DFT results

Within Stillinger-Weber (force field), Cd2SSe [P3m1, trigonal] (ordered, space group P3m1, 50% unlike pairs) is found to have an E_rel (reference: P3m1 ordering, 33% unlike pairs) of 0.002 meV atom⁻¹.
Within PW91, Ga2PAs [P-4m2] is found to have a hole effective mass (harmonic mean over directions) of 0.110 m₀.
Within r2SCAN meta-GGA, rutile NiF2 [P42/mnm] is found to have a volume of 11 Å³/atom. Experimentally, it has a volume of 11.11 Å³/atom (diffraction).
Ge2Bi2Se2Te3 [Cm] was studied in PET-OMat-S (machine-learned potential), where its volume equals 32 Å³/atom.
AlB5As6 [P-6m2, hexagonal] was studied in PBE+D3(BJ), where its effective mass of electrons equals 0.30 m₀.
Within DFT (PBE), Co3S4 (cobalt(II,III) sulfide) [Fd-3m, cubic] (uniaxial ε_[001] = +1.6%, ε_⊥ = 0) is found to have a DOS near E_F (about ±0.4 eV) of 0.684 states/eV per atom, an E_strain of 2.070 meV atom⁻¹ and a σ (uniaxial, tension positive) of 3.153 GPa.
PtNiRu2 [C2/m, monoclinic] was studied in DFT (PBEsol), where its mean bond length between the Ru site and its 12 nearest neighbours equals 2.646 Å.
Within DFT (PBE), In3GaAs2Sb2 [P-4m2, tetragonal] (remark: without LO-TO splitting) is found to have a highest optical phonon frequency at Γ of 206 cm^-1.
Within DFT (PBE), SrCo2P3 [P2_1/c, monoclinic] is found to have a largest single-site spin moment (m_max) of 0.410 μB.
Within DFT (PBEsol), CeCo3Ag2 [P6/mmm, hexagonal] (remark: doubtful) is found to have a DOS near E_F (about ±0.2 eV) of 1.236 states/eV per atom, a near-E_F spin polarization of -65.29 % and a largest single-site spin moment (m_max) of 1.422 μB.
Within DFT (PBEsol), RuNiSi4 [R-3m, rhombohedral] is found to have a cell parameter a of 3.862 Å, a lattice parameter c of 19.38 Å, a ρ of 5.415 g/cc and a nearest-neighbor distance averaged over all atoms of 2.352 Å.
CoPt3Si8 [Pmmm] was studied in MACE-MPA-0 (machine-learned potential), where its lowest optical phonon frequency at Γ (imaginary shown as negative) equals 50.50 cm^-1.
Within DFT (PBE), TaWCSi [R3m, rhombohedral] ((0001)-plane biaxial strain: +1%) is found to have an ε_⊥ (normal to the (0001) plane) of -1.161 %.
Within DFT (PBEsol), Ba2LaTaO6 [C2/m] (+1% biaxial strain in the (001) plane) is found to have a cell parameter a of 10.59 Å, a cell length b of 6.123 Å, a lattice parameter c of 6.131 Å, a ρ of 7.103 g/cc, a nearest-neighbor distance averaged over all atoms of 2.177 Å and a shortest Ta nearest-neighbour distance of 2.005 Å.
NbVWO8 [Cm, monoclinic] was studied in PET-MAD-S 1.6 (machine-learned potential), where its volume equals 13 Å³/atom.
ScPb2TaO6 [Pmm2, orthorhombic] was studied in optB88-vdW (remark: doubtful), where its hole effective mass (harmonic mean over directions) equals 0.550 m₀.
AlB2-type scandium diboride [P6/mmm, hexagonal] was studied in DFT (PBE), where its DOS near E_F (about ±0.2 eV) equals 0.309 states/eV per atom and its average v_F equals 5.966 10⁵ m/s.
RbCuMnS2 [I-4m2, tetragonal] ((001)-plane biaxial strain: -3%) was studied in DFT (PBE), where its effective mass of electrons equals 1.81 m₀.
TiV3O8 [Imm2, orthorhombic] was studied in DFT (PBE) (remark: doubtful: the cells may differ in a second way, such as a distortion that only some of them made, so their differences needn't come from the stated change), where its E_form equals -2.5 eV per atom.
Within DFT (PBEsol), Chevrel-phase LiMo6Se8 is found to have a volume of 20 Å³/atom.
MgCd2HgS4 [P1, triclinic] (ordered, space group P1, 67% unlike pairs) was studied in DFT (PBEsol), where its volume equals 24 Å³/atom.
Pb2SnHfS6 [Amm2] (on the lattice of Pb2SnTiS6) was studied in DFT (PBEsol), where its effective mass of electrons equals 0.88 m₀.
Within r2SCAN meta-GGA, PbPdS2 [Imma, orthorhombic] (at 4 gigapascals) is found to have a volume of 21 Å³/atom.
Within DFT (PBEsol), Y2CO [R-3m, rhombohedral] is found to have a ρ of 5.739 g/cc, a nearest-neighbor distance averaged over all atoms of 2.450 Å, a cell parameter a of 3.489 Å, a lattice parameter c of 16.95 Å and a mean bond length between the Y site and its 6 nearest neighbours of 2.460 Å.
LiAgSn2 [P-3m1, trigonal] (at 0.5 gigapascals) was studied in DFT (PBE), where its cell parameter a equals 4.426 Å, its lattice parameter c equals 5.408 Å, its ρ equals 6.374 g/cc, its nearest-neighbor distance averaged over all atoms equals 2.768 Å, its shortest Ag nearest-neighbour distance equals 2.704 Å and its largest Ag–ligand distance in the first coordination shell equals 2.833 Å.
PbCaTi2O6 [I-42m, tetragonal] (lattice fixed to that of PbCaHf2O6) was studied in SCAN (remark: doubtful), where its hole effective mass (harmonic mean over directions) equals 1.834 m₀.
Within DFT (PBE), wurtzite magnesium telluride ((0001)-plane biaxial strain: -1%) (remark: without LO-TO splitting) is found to have a highest optical phonon frequency at Γ of 260 cm^-1.
Within GFN1-xTB (tight binding), InGaN2 [I-42d, tetragonal] is found to have a ΔE relative to P-6m2 of -246.4 meV atom⁻¹.
Within r2SCAN meta-GGA, HfSnO4 [P4/nbm, tetragonal] is found to have a volume of 11 Å³/atom.
TiHf2O6 [C222] (+3.6% shear strain between [100] and [010]) was studied in DFT (PBEsol), where its E_strain equals 1.541 meV atom⁻¹ and its shearing stress equals 0.603 GPa.
Within DFT (PBEsol), LiInPI [R3m, rhombohedral] (at 2 gigapascals) is found to have a cell parameter a of 3.995 Å, a lattice parameter c of 19.91 Å, a ρ of 5.060 g/cc, a nearest-neighbor distance averaged over all atoms of 2.671 Å, a shortest P nearest-neighbour distance of 2.520 Å and a largest P–ligand distance in the first coordination shell of 2.520 Å.
In7N2P3As2 [Imm2] was studied in DFT (PBE), where its E_form equals 0.0 eV per atom.